GGA-PBEsol predicts that InGa<sub>2</sub>AlO<sub>6</sub> [R3] (+3% uniaxial strain along [0001], other dimensions held) has a m<sub>e</sub>* of 0.24 m₀.
GGA-PBE predicts that Ga<sub>2</sub>Al<sub>2</sub>As<sub>3</sub>Bi [Pm] has a cell length a of 7.253 angstrom, a b of 4.188 angstrom, a lattice parameter c of 7.275 angstrom, a density of 5.000 g/cm³, an average nearest-neighbor distance ⟨d<sub>NN</sub>⟩ of 2.525 angstrom and a β (conventional cell) of 109.5 deg.
LAK gives TiAgCoAl [Pmmm] (remark: doubtful: it includes the strain energy of another functional's geometry) a formation energy of 0.14 eV atom⁻¹.
Measurements on CuScO2 (P63/mmc) at ambient pressure find a volume of 12.79 Å³/atom (250 K, diffraction). PET-OMat-S+D3(BJ) (machine-learned potential) gives CuScO2 [P-6m2] (at 5 GPa) a V/N of 11.8 Å^3/atom.
GGA-PBEsol gives YB6 [Pm-3m] (+2.25% biaxial strain in the (111) plane) a V/N of 9.8 Å^3/atom.
In the lab, LaLuO3 (Pnma) shows an optical gap of 5.6 eV (at an unstated temperature, on a single crystal). B3LYP gives LaLuO<sub>3</sub> (lanthanum lutetium oxide) [P3m1] a computed minimum direct band gap of 6.489 eV.
mBJ predicts that SrCaSn<sub>2</sub>O<sub>6</sub> [P4/mmm] (on the lattice of SrPbSn2O6) has a m<sub>e</sub>* of 0.28 m₀.
GGA-PBE predicts that Li<sub>2</sub>NbBiO<sub>6</sub> [R3] has a hole conductivity effective mass (directional harmonic mean) of 2.126 m₀.
GGA-PBE gives InGa<sub>2</sub>AlAs<sub>4</sub> [Cm] a V/N of 25.1 Å^3/atom.
GGA-PBE gives Hf<sub>3</sub>SnO<sub>8</sub> [P-43m] a m<sub>e</sub>* of 0.74 m₀.
GGA-PBEsol predicts that LiCuO<sub>4</sub> [Amm2] has a V/N of 9.2 Å^3/atom.
GGA-PBE gives an ultrathin sheet of VZrSe<sub>4</sub> (+1.2% biaxial strain in its plane) an average nearest-neighbor distance ⟨d<sub>NN</sub>⟩ of 2.582 angstrom, a thickness between the outermost atoms of 3.206 angstrom, a minimum first-shell distance around V of 2.555 angstrom and a distance from vanadium to the furthest atom in its first coordination sphere of 2.574 angstrom.
MACE-MPA-0 (machine-learned potential) predicts that Sb<sub>2</sub>Sc<sub>5</sub>N<sub>7</sub> [I-4m2] (remark: doubtful: it relaxed to a cell whose proportions differ from the given one's by over 8%) has a lowest zone-centre optic mode frequency (negative when imaginary) of -141.4 1/cm.
r²SCAN gives Ni<sub>8</sub>GeSi<sub>7</sub> [Cm] (-1.6% biaxial strain in the (001) plane) a near-Fermi-level density of states (DOS, window half-width ≈ 0.4 eV) of 0.261 states/eV per atom and an average of the two in-plane principal stresses (tension taken as positive) of -4.674 GPa.
PET-OMat-S (machine-learned potential) gives purple plague (AuAl<sub>2</sub>) (-1.6% uniaxial strain along [001]) (remark: without LO-TO splitting) a highest Γ-point phonon frequency of 243 1/cm.
GGA-PBEsol gives Cd<sub>4</sub>SeS<sub>3</sub> [Pm-3m] (remark: doubtful) a near-Fermi-level density of states (DOS, window half-width ≈ 0.2 eV) of 0.075 states/eV per atom.
PBE+D3(BJ) gives WMoS<sub>4</sub> [R3m] a m<sub>e</sub>* of 0.61 m₀.
GGA-PBE gives Mn<sub>2</sub>SeTe [P-6m2] (+1.6% biaxial strain in the (0001) plane, other dimensions held) a magnetization M of 0.00 μ_B/atom.
PET-OMat-S (machine-learned potential) predicts that HfMoN2 [P-3m1] has a V/N of 11.0 Å^3/atom.
LDA predicts that CsW<sub>3</sub>O<sub>9</sub> [P6/mmm] (+1% uniaxial strain along [0001]) has a computed energy gap of 0.00 eV.
PBEsol+D3(BJ) gives CdZn<sub>4</sub>S<sub>4</sub>Te [R3m] a formation energy of -0.62 eV atom⁻¹.
PET-OMat-S (machine-learned potential) gives NiAg<sub>2</sub>Al<sub>3</sub> [P4/mmm] (-1.5% biaxial strain in the (001) plane) a V/N of 15.1 Å^3/atom.
PET-MAD-S 1.6 (machine-learned potential) predicts that Zn<sub>4</sub>CI<sub>4</sub> [I4/mmm] has a formation energy of 0.34 eV atom⁻¹.
GGA-PBE gives dreyerite (BVO) a lowest zone-centre optic mode frequency (negative when imaginary) of 63.04 1/cm and an average electronic part of the relative permittivity of 5.673.